Calculated properties

Q: What does HSE06 give for Pd3K4S2 [P-3m1]?
A: The calculated minimum direct energy gap is 0.32 eV and the calculated band gap including spin-orbit coupling is 0.32 eV.

In the lab, BiPbO2Cl (Cmcm) shows an optical gap of 2.45 eV (at an unstated temperature, by diffuse reflectance, on a powder).
Q: What does HSE06 give for perite BiPbO2Cl?
A: The calculated minimum direct energy gap is 3.09 eV and the calculated band gap including spin-orbit coupling is 2.90 eV.

Q: What does HSEsol give for TiCa4N4 [P-43m]?
A: The calculated minimum direct energy gap is 2.79 eV, the ρ_calc is 3.37 g cm⁻³ and the energy relative to competing phases is 380 meV/atom.

Task: estimate the r²SCAN+U+rVV10 result for copper(I) perrhenate [Fd-3m].
Answer: calculated minimum direct energy gap 2.59 eV

Task: estimate the HSE06 result for AcLuS3 [Pnma].
Answer: calculated minimum direct energy gap 1.50 eV and calculated band gap including spin-orbit coupling 1.48 eV

Task: estimate the HSE06 result for AlHg2CuSe4 [I-4].
Answer: calculated minimum direct energy gap 0.88 eV and calculated band gap including spin-orbit coupling 0.79 eV

Q: What does HSE06 give for Li2SiO3 [Cmc21]?
A: The calculated minimum direct energy gap is 7.50 eV.

Q: What does r²SCAN+rVV10 give for NbLi3Se4 [Pna21]?
A: The calculated minimum direct energy gap is 2.21 eV.

Task: estimate the HSE06 result for Y5TaWO12 [C2].
Answer: calculated minimum direct energy gap 2.52 eV, ρ_calc 6.59 g cm⁻³ and energy relative to competing phases 30 meV/atom

Task: estimate the r²SCAN+U result for Mo3Ni2Li2O12 [C2/c].
Answer: calculated minimum direct energy gap 3.70 eV

Q: What does HSE06 give for MgTb2S4 [Fd-3m] (remark: 4f levels left out)?
A: The calculated minimum direct energy gap is 2.65 eV.

Task: estimate the HSE06 result for W2GaCuO8 [C2/c].
Answer: calculated minimum direct energy gap 2.21 eV, calculated band gap including spin-orbit coupling 2.10 eV, ρ_calc 7.97 g cm⁻³ and energy relative to competing phases 50 meV/atom

Q: What does HSE06 give for Al3TlRbCs3S8 [C2]?
A: The calculated minimum direct energy gap is 3.11 eV and the calculated band gap including spin-orbit coupling is 3.13 eV.

Q: What does r²SCAN give for Zn2BeP6 [Pna21]?
A: The calculated minimum direct energy gap is 1.70 eV.

Q: What does HSE06 give for AgGePH3Br3 [Cc]?
A: The calculated minimum direct energy gap is 3.32 eV and the ρ_calc is 3.25 g cm⁻³.

Task: estimate the HSE06 result for CdP2O6N2H6 [P-3].
Answer: calculated minimum direct energy gap 6.47 eV